Zn₄SeS₃ (space group #156), start: r²SCAN
functional: GW (G₀W₀@r2SCAN)
theoretical band gap: 3.20 eV

Ta₂WC₃(10-10) surface (space group #186)
functional: r2SCAN
work function: 4.08 eV

lithium calcium germanate (Li₂CaGeO₄) (space group #121), Liᵢ
functional: r2SCAN
binding energy of one added Li atom: -1.70 eV
voltage for one added Li atom: -1.70 V
volume that one added Li atom takes up: 37.0 Å³
change of the cell's net moment with one Li atom added: 1 μB

La₂SiO₄(SO₄) (space group #82)
functional: r2SCAN+rVV10
density: 5.20 g/cm³
cohesive energy: 6.26 eV/atom

MgAu₂HfO₄ (space group #57)
functional: r2SCAN
density: 10.14 g/cm³
energy above competing phases: 65 meV/atom
cohesive energy: 5.43 eV/atom

proustite (silver thioarsenite)
functional: HSE06
theoretical band gap: 1.90 eV
measured: optical gap = 2.01 eV (with the transitions taken as indirect, at an unstated temperature, from a Tauc plot)

Y₂HfS₅ (space group #12)
functional: r2SCAN
energy of formation: -2.14 eV/atom

CoCu2Ga7 (space group P4/mnc)
functional: r2SCAN
net moment: 0.00 μB/atom